Computed values

We ran r2SCAN on Nb9Fe2Ru (C2/m, monoclinic) (-1% biaxial strain in the (001) plane) and found that its volume is 16 Å³ per atom.
We ran r2SCAN on CaZrPbO5 (P-1, triclinic) and found that its lattice constant a is 5.524 Å, its lattice constant b is 6.346 Å, its lattice constant c is 7.617 Å, its density is 6.134 g/cm³ and its mean distance to the nearest neighbour is 2.113 Å.
When ordered PtSe1.2Te0.8 (P3m1, trigonal) (+2.25% uniaxial strain along [11-20], other dimensions held) is calculated with r2SCAN+D3(BJ) (remark: without LO-TO splitting), the top optical phonon is 207 cm⁻¹.
We ran vdW-DF-cx on Ni2GeS4 (I-42m) (remark: doubtful: it includes the strain energy of another functional's geometry) and found that its energy of formation is -0.4 eV per atom.
We ran sX-LDA on CdSiP2 (Pna21, orthorhombic) and found that its computed smallest direct gap is 2.079 eV. Measurements on CdSiP2 (chalcopyrite, I-42d) find a smallest direct gap of 2.75 eV (300 K, electroreflectance).
We ran PBEsol on TiPdCoGa (F-43m, cubic) and found that its density of states within about 0.2 eV of the Fermi level is 0.900 states/eV per atom, its mean Fermi velocity is 2.636 10⁵ m/s, its spin polarisation near the Fermi level is -11.13 % and its largest spin moment on one atom is 0.479 μB.
When HgCd2ZnTe4 (I-4, tetragonal) is calculated with r2SCAN, the density is 6.205 g/cm³, the mean distance to the nearest neighbour is 2.726 Å, the lattice constant a is 6.451 Å, the lattice constant c is 12.87 Å and the mean distance from the Hg site to its 4 nearest neighbours is 2.841 Å.
We ran r2SCAN on Sc2Ag4Cu2B (I4/mmm) and found that its density of states within about 0.2 eV of the Fermi level is 0.700 states/eV per atom.
When In3As2Sb (Cmc21, orthorhombic) is calculated with r2SCAN, the energy of formation is -0.3 eV per atom.
We ran SevenNet-l3i5 (machine-learned potential) on CaTiF6 (Fm-3m) and found that its volume is 18 Å³ per atom. In experiments on CaTiF6 (R-3m), the volume is 16.99 Å³/atom (diffraction).
We ran r2SCAN on Ru2W3C2N3 (P-6m2, hexagonal) and found that its volume is 10 Å³ per atom.
We ran PBEsol on ZnInGaHfN4 (Pm, monoclinic) (remark: doubtful) and found that its hole mass (harmonic mean over directions) is 0.298 m_e.
When BiSeO (I4/mmm, tetragonal) is calculated with PBEsol+D3, the volume is 20 Å³ per atom.
When ZnCdGa4O8 (C2/m, monoclinic) is calculated with B3LYP, the computed band gap is 3.1 eV.
We ran r2SCAN on In2Ga2AsP3 (Pmm2, orthorhombic) and found that its computed band gap is 1.0 eV.
We ran AM05 on TiPdRhGa (I-4m2) and found that its density of states within about 0.2 eV of the Fermi level is 0.514 states/eV per atom and its mean Fermi velocity is 2.225 10⁵ m/s.
We ran r2SCAN+SOC on Zr2TiVN4 (P3m1) and found that its volume is 11 Å³ per atom.
When rocksalt ScSe (Fm-3m, cubic) is calculated with HSE12s, the density of states within about 0.2 eV of the Fermi level is 0.484 states/eV per atom and the mean Fermi velocity is 8.348 10⁵ m/s.
When VNb2CN2 (I4/mmm, tetragonal) is calculated with PET-MAD-S 1.6 (machine-learned potential), the elastic constant C44 is 74.37 GPa, the Poisson's ratio (Hill average) is 0.314, the longitudinal speed of sound in a polycrystal is 7.361 km/s, the transverse speed of sound in a polycrystal is 3.835 km/s and the elastic Debye temperature is 584.2 K.
When BaAu2SnSe4 (I222, orthorhombic) is calculated with PBEsol, the lowest optical phonon at the zone centre (negative if imaginary) is 25.48 cm⁻¹.
When TaMoRu3Ag3 (P-6m2) is calculated with PET-OMAD-S (machine-learned potential), the lowest optical phonon at the zone centre (negative if imaginary) is 35.83 cm⁻¹.
When Ir6Zn3Al2Ga (Immm, orthorhombic) (+1.2% shear strain between [001] and [010]) is calculated with PBEsol, the lowest optical phonon at the zone centre (negative if imaginary) is 81.45 cm⁻¹.
We ran r2SCAN+rVV10 on LaPtSn (P-6m2, hexagonal) (-1.2% biaxial strain in the (11-20) plane) and found that its density of states within about 0.2 eV of the Fermi level is 0.415 states/eV per atom, its mean Fermi velocity is 4.989 10⁵ m/s, its energy relative to the unstrained cell is 2.028 meV/atom and its mean in-plane stress, positive in tension is -1.080 GPa.
When HgCd4STe4 (R3m, rhombohedral) is calculated with Stillinger-Weber (force field), the volume is 32 Å³ per atom.
When NiCu2Sn (P4/mmm, tetragonal) is calculated with PBEsol+SOC, the density of states within about 0.2 eV of the Fermi level is 0.443 states/eV per atom.
We ran PBEsol+DMFT on Ba2MoO4 (I4/mmm, tetragonal) and found that its largest lasting moment of a d shell in the paramagnet is 0.943 μB, its largest instantaneous moment of a d shell is 1.888 μB and its mass enhancement of the quasiparticles is 2.088.
We ran LDA on Sr2RuH6 (Fm-3m, cubic) and found that its mean electronic relative permittivity is 4.601, its long-wavelength refractive index (mean over directions) is 2.145 and its birefringence (extraordinary less ordinary index) is 0.000.
We ran r2SCAN on BaPd4O8 (R-3m) (on the lattice of BaNi4O8) (remark: doubtful: a missing or small moment may come from starting with too little spin, or none) and found that its density of states within about 0.4 eV of the Fermi level is 0.604 states/eV per atom.
We ran CHGNet 0.3.0 (machine-learned potential) on Cu2GeS3 (Imm2) and found that its lowest optical phonon at the zone centre (negative if imaginary) is 36.75 cm⁻¹.
When TaB2 (Pmmn) is calculated with r2SCAN, the resistivity at 300 K is 32 μΩ cm. Measurements on TaB2 (hexagonal, P6/mmm) find a resistivity of 37.4 μΩ cm.
When Y5GaN6 (P2/m, monoclinic) is calculated with MACE-MPA-0 (machine-learned potential), the lowest optical phonon at the zone centre (negative if imaginary) is -100.4 cm⁻¹.
When ScZrAl (P4/nmm, tetragonal) is calculated with r2SCAN, the resistivity from phonons at 300 K (in the basal plane) is 34.09 μΩ cm, the resistivity from phonons at 300 K (along c) is 109.8 μΩ cm, the electron-phonon coupling constant λ is 0.358 and the electrons' mean free path at 300 K is 4.287 nm.